r2SCAN predicts that IrLaSi₃ (space group I4mm) has a net magnetic moment of 0.0 μB per atom.
r²SCAN+rVV10 gives chalcopyrite-ordered Ga₂SbAs a lattice thermal conductivity in its best direction at 300 K by the Boltzmann equation in r2SCAN of 22.67 W/(m K).
HSE06 predicts that lithium aluminum selenide (space group I-42d) has a calculated band gap of 3.9 eV. When LiAlSe2 (Pna21) is measured, the band gap is 3.6 eV (powder, optical band gap).
r²SCAN+rVV10 gives tin(IV) sulfide (space group P2₁/c) a volume of 30 Å³ per atom.
r2SCAN gives AlFeZr (space group Amm2) (remark: the magnetic order is undecided) a largest atomic moment of 2.52 μB, a magnetisation of 0.12 T, a size of the spin polarisation at Fermi level of 21 % and a lead of parallel spins over the best other order of -13 meV per magnetic atom.
PBEsol, with HSE06's band energies gives cotunnite-type barium bromochloride a momentum relaxation time of holes of 4 fs, a hole mobility from full matrix elements, along the best axis of 5 cm²/(V s), a size of the Seebeck coefficient with 10¹⁸ holes per cm³, by that model of 530 μV/K, a holes' density-of-states mass on HSE06's bands of 1.48 mₑ, a weighted electron mobility, the mobility times the density-of-states mass to the power 3/2 of 8 cm²/(V s) and a weighted hole mobility, the mobility times the density-of-states mass to the power 3/2 of 7 cm²/(V s).
r2SCAN predicts that phoenicochroite (lead chromate oxide) has a calculated band gap of 1.9 eV. In experiments on Pb2CrO5 (C2/m), the band gap is 2.2 eV (film, spectral photoconductivity).
r²SCAN+rVV10 predicts that the (1 1 1) face of Bi₄CaO₉ (space group P2/c) has an ionization potential of 6.7 eV.